Computed values

orthorhombic Cu₃Ga₂La [Cmmm, #65]
functional: r2SCAN
modulus of elasticity in shear: 51.0 GPa
Young modulus: 131 GPa
Poisson's ratio (μ): 0.29
ρ_calc: 7.81 g/cm^3
bulk modulus: 102 GPa
universal anisotropic index: 0.20

Fe2AlGe [P4/mmm]
functional: r2SCAN
imaginary part of the interband dielectric function at 3 eV: 14
imaginary part of the interband dielectric function at 5 eV: 10

monoclinic Ag₂Te₃Ti [C2/m, #12]
functional: r2SCAN+rVV10
hole effective mass mh* at 6° from [001]: 0.17 m_0
effective hole mass parallel to b: 0.23 m_0
hole effective mass at 6° from the a* axis: 0.66 m_0

orthorhombic bismuth tetroxide [Pnna, #52]
functional: HSE06
calculated energy band gap: 2.21 eV
experiment: BiO2 (C2/c): optical gap 2.0 eV (at an unstated temperature)

tetragonal Cu₃Ge₄InSr₂ [P4̄m2, #115]
functional: r2SCAN
number of 3d electrons per copper atom in filled states: 9.7
centre of gravity of the occupied Cu 3d states with respect to the Fermi energy: -3.24 eV
number of 5s electrons per indium atom in filled states: 1.0
centre of gravity of the occupied In 5s states with respect to the Fermi energy: -6.68 eV
number of 5p electrons per indium atom in filled states: 2.2
centre of gravity of the occupied In 5p states with respect to the Fermi energy: -4.27 eV

orthorhombic AgCu₂Zn [Pmmn, #59]
functional: r2SCAN
reflectivity at 450 nm: 65 %
reflectivity at 550 nm: 83 %
reflectivity at 633 nm: 89 %
reflectivity at 650 nm: 90 %

tetragonal Hf₃Pd [P4/mmm, #123]
functional: r2SCAN
formation enthalpy: -0.34 eV per atom

KCaAlF6 [Imma]
functional: r2SCAN + SOC
SOC-induced valence-band spin splitting: 0.00 meV
α (VB spin splitting): 0.00 eV Å
SOC-induced conduction-band spin splitting: 0.00 meV
spin-splitting strength α in the conduction band: 0.00 eV Å

triclinic C₁₂H₁₂O₂S [P1, #1]
functional: r2SCAN+rVV10
conduction-band density-of-states effective mass: 5.9 m_0
NC (300 K): 3.6e+20 cm^-3
energy offset of the second conduction band from the first: 0.28 eV
hole eff. mass: 8.8 m_0
mdh*: 10 m_0
effective valence band density of states (300 K): 8.2e+20 cm^-3

orthorhombic nickel tantalate [Pbcn, #60]
functional: r2SCAN+U shifted to the HSE06 gap
refractive index n along [100] at λ = 589 nm: 2.21
refractive index along the b axis at 589 nm: 2.17
real part of the refractive index for E ∥ c at 589 nm: 2.23

ScPt5 [Cmmm]
functional: r2SCAN
mean atomic volume: 15.6 A^3/atom

BiPO4 [P21/m]
functional: r2SCAN
valence-band separation Ev1 − Ev2: 0.00 eV